Simulation summary

Bi3GaS3Te3 (space group Pm)
functional: DFT-HSE06
theoretical direct gap E_g,dir: 1.228 eV

HfPtS3Te (space group P3m1), +4.5% uniaxial strain along [0001]
functional: TPSS
theoretical direct gap E_g,dir: 1.039 eV

Cd3STe2 (space group No. 44)
functional: PET-OMat-S (machine-learned potential)
volume: 32.6 Å³ per atom

AgRh5 (space group No. 65)
functional: DFT-PBEsol
minimum optical phonon frequency ω_min at the Γ point (imaginary modes negative): 125.5 cm-1

AuSn4 (space group I41/a)
functional: DFT-PBEsol
density of states within about 0.2 eV of the Fermi energy: 0.491 states/eV per atom

Sn2H2Cl4 (space group No. 14)
functional: rVV10
directional harmonic mean hole mass ⟨1/m_h*⟩⁻¹: 1.812 m_0

PdCo5 (space group No. 164), with the lattice vectors of Ir5Pd
functional: DFT-PBEsol
density of states within about 0.2 eV of the Fermi energy: 1.341 states/eV per atom
spin polarisation in the vicinity of the Fermi level: -73.36 %
largest on-site spin moment: 1.900 μB

Pb4AlLi3La2 (space group No. 115)
functional: SCAN
density of states within about 0.2 eV of the Fermi energy: 0.119 states/eV per atom

ordered AgInS0.5Te1.5 (space group No. 5)
functional: r2SCAN+D3(BJ)
theoretical direct gap E_g,dir: 0.603 eV

Cs2RbCrF6 (space group Fm-3m)
functional: DFT-HSE06
ν_VRH: 0.311
v_L (polycrystal): 3.514 km s⁻¹
S-wave velocity of the polycrystalline material: 1.839 km s⁻¹
elastic-constant Debye temperature T_D: 226.5 K

MgLi2Br4 (space group No. 65), +1.6% [010] uniaxial strain
functional: HSE06+BSE
index of refraction at 589 nm (excitons included): 2.024

AlAuS2 (space group No. 84)
functional: DFT-HSE06
elastic stiffness coefficient c33: 61.01 GPa
elastic stiffness coefficient c44: 5.17 GPa
ν_VRH: 0.205
v_L (polycrystal): 1.993 km s⁻¹
S-wave velocity of the polycrystalline material: 1.213 km s⁻¹
elastic-constant Debye temperature T_D: 129.1 K

LiCsGeF6 (space group No. 149)
functional: DFT-r2SCAN
formation energy per atom: -2.98 eV/atom

Ga4RhLa2Ge2 (space group No. 139)
functional: DFT-r2SCAN
density of states within about 0.2 eV of the Fermi energy: 0.420 states/eV per atom

Nb3ZrSe8 (space group No. 166), (0001) biaxial strain, ε_∥ = +2.4%, ε_⊥ = 0
functional: DFT-HSE06
density of states within about 0.4 eV of the Fermi energy: 0.400 states/eV per atom

CrW2NbN2 (space group No. 99)
functional: MACE-MPA-0 (machine-learned potential)
Voigt–Reuss–Hill shear modulus: 107.7 GPa
Young's modulus (Voigt–Reuss–Hill average): 290.3 GPa
elastic stiffness coefficient c11: 443.3 GPa
elastic stiffness coefficient c12: 304.4 GPa
elastic stiffness coefficient c13: 213.8 GPa
elastic stiffness coefficient c33: 520.1 GPa

ZrCu2Te3 (space group No. 11)
functional: HSE06+D3(BJ)
theoretical direct gap E_g,dir: 0.419 eV

ordered TiP0.5Sb0.5 (space group No. 194), uniaxially strained by +2% along [11-20], zero transverse strain
functional: optB88-vdW
density of states within about 0.2 eV of the Fermi energy: 0.423 states/eV per atom
energy relative to the unstrained structure: 4.095 meV per atom
uniaxial stress (+ tensile, − compressive): 3.376 GPa

TiCaF6 (space group No. 225), (001) biaxial strain, ε_∥ = +2%, ε_⊥ = 0
functional: DFT-HSE06
theoretical direct gap E_g,dir: 6.938 eV
energy relative to the unstrained structure: 5.666 meV per atom
mean in-plane stress σ_∥ (positive = tensile): 2.911 GPa

Ti2TaS2Se4 (space group No. 8), (001) biaxial strain, ε_∥ = -1.5%, ε_⊥ = 0
functional: DFT (LDA)
density of states within about 0.2 eV of the Fermi energy: 0.440 states/eV per atom

NiCuRh4Ru6 (space group No. 156)
functional: HISS
theoretical energy band gap: 0.00 eV

Sn3O4 (space group No. 14), -1.5% [001] uniaxial strain
functional: LAK
CBM effective mass: 0.52 m_0

O (space group P42/mnm), at 6 GPa
functional: DFT (LDA)
net magnetization: 0.93 μB per atom

SbO2IF8 (space group P21/c), at 2 GPa
functional: r2SCAN+D3(BJ)
remark: without LO-TO splitting
highest Γ-point phonon frequency: 851 cm-1

Ga4MoVZr (space group No. 119)
functional: MS0
density of states within about 0.2 eV of the Fermi energy: 0.506 states/eV per atom

ordered AgBa0.5Sr0.25Ca0.25Bi (space group No. 12)
functional: SevenNet-0 (machine-learned potential)
volume: 31.6 Å³ per atom

HfHgCuAgS4 (space group No. 82)
functional: PET-OMAD-S (machine-learned potential)
minimum optical phonon frequency ω_min at the Γ point (imaginary modes negative): 36.87 cm-1

SnRh2U2 (space group No. 127), biaxially strained by +1.5% in the (001) plane
functional: DFT-PBEsol
lattice parameter a: 7.644 Å
lattice parameter c: 3.413 Å
D_calc: 13.33 g/cm3
average nearest-neighbor distance ⟨d_NN⟩: 2.780 Å
min. U–1NN distance: 2.732 Å
d_max from U to its first coordination shell: 2.886 Å
experimental value: unstrained SnRh2U2 (P4/mbm): a = 7.534 Å (X-ray diffraction)

CuNiRu (space group No. 44), pressurized to 2.5 GPa
functional: DFT-r2SCAN
volume: 11.8 Å³ per atom

RuNa3F7 (space group No. 8)
functional: SevenNet-l3i5 (machine-learned potential)
remark: without LO-TO splitting
highest Γ-point phonon frequency: 563 cm-1

CrTi6Sb2 (space group No. 38)
functional: DFT-PBEsol
volume: 17.2 Å³ per atom

GaIn5P4Sb2 (space group No. 25), biaxially strained by -0.8% in the (010) plane
functional: DFT-r2SCAN
d_max from P to its first coordination shell: 2.575 Å
lattice strain Δd/d_0 of the (010) planes: 0.550 %